First-principles data

| Formula | Symmetry | Case | Functional | Remark | Result | experiment |
|---|---|---|---|---|---|---|
| Pd2AgSn2 | P3m1 | - | HSE06 | - | near-Fermi-level density of states (DOS, window half-width ≈ 0.2 eV) 0.259 states/eV per atom | - |
| KBiO2 | C2/c | +2% (010) biaxial strain | r²SCAN | - | static εr 14.7 | - |
| InGeS3 | C2/m | - | rVV10 | - | cell parameter a 12.38 Å; unit-cell parameter b 3.718 Å; c-axis length 10.21 Å; D_calc 4.010 g cm⁻³; mean nearest-neighbour distance 2.353 Å; cell angle beta (conventional cell) 90.21 ° | - |
| Th4N4I3Br | I4mm | - | PBEsol | - | cell volume per atom 25.2 Å3/atom | - |
| AlBAs2 | R3m | at 10 GPa | r²SCAN | - | min. optical phonon freq. at Γ (imag. as negative) 50.80 1/cm | - |
| ZrTi2AgN | P4/mmm | +1% uniaxial strain parallel to [110] | HSE06 | - | cell volume per atom 15.3 Å3/atom | - |
| SrAgIn2 | R3m | - | r²SCAN | - | resistivity–mean free path product in the basal plane 17.06 10⁻¹⁶ Ω m²; out-of-plane (c-axis) ρλ product 22.18 10⁻¹⁶ Ω m² | - |
| tin monoxide | Pmn21 | +3.6% [100]/[001] shear strain | r2SCAN+rVV10 | without LO-TO splitting | top zone-centre optical mode 527 1/cm | - |
| Fe2Co | P-3m1 | - | WC | - | net spin moment 2.29 μ_B/atom | - |
| Li2CdCl2Br2 | Cmmm | - | r²SCAN | - | calculated lowest direct bandgap 3.881 eV | - |
| LaMo2Si2N | I4/mmm | - | LDA | - | near-Fermi-level density of states (DOS, window half-width ≈ 0.2 eV) 0.419 states/eV per atom | - |
| W2Cr3Si | Amm2 | - | MS1 | - | cell volume per atom 12.9 Å3/atom | - |
| CaAg3Zn2 | Cmmm | - | PBEsol | - | bulk elastic modulus 81 GPa | - |
| NbAs2 | C2/m | +1.5% biaxial strain in the (001) plane, other dimensions held | r2SCANh+SOC | doubtful | calculated bandgap 0.16 eV | unstrained NbAs2 (C2/m): band gap = 0 eV (a metal, no gap) |
| Nb4Mn | I4/m | +2% (001) biaxial strain | r²SCAN | - | min. optical phonon freq. at Γ (imag. as negative) 148.9 1/cm | - |
| Hf2PtSe3STe2 | Cm | +1% (001) biaxial strain | rVV10 | - | strain energy Es 1.729 meV per atom; avg. in-plane stress (+ = tension) 1.051 GPa | - |
| Lu6SeS12 | R-3 | - | r²SCAN | - | calculated bandgap 0.00 eV | - |
| KCuS | Cmcm | - | SevenNet-l3i5 (machine-learned potential) | - | cell volume per atom 30.9 Å3/atom | - |
| Ag2Cu2Al7In | Fmm2 | - | r²SCAN | - | cell volume per atom 17.7 Å3/atom | - |
| In4GeS3 | I4/mmm | uniaxial strain ∥ [100]: +2%, transverse dimensions constant | r2SCAN+rVV10 | - | near-Fermi-level density of states (DOS, window half-width ≈ 0.2 eV) 0.249 states/eV per atom | - |
| In2Ga2PAs3 | P3m1 | - | r²SCAN | without LO-TO splitting | top zone-centre optical mode 330 1/cm | - |
| Rb2AsBr5 | I4mm | - | PET-OMat-S (machine-learned potential) | - | cell volume per atom 39.4 Å3/atom | - |
| Ba2LaTaS6 | R-3 | - | HSE06 | doubtful | harmonic average of the effective mass of holes over crystal directions 0.468 mₑ | - |
| CaMgZn2Al | I-4m2 | -0.75% biaxial strain in the (001) plane | SOGGA | - | min. optical phonon freq. at Γ (imag. as negative) 106.9 1/cm | - |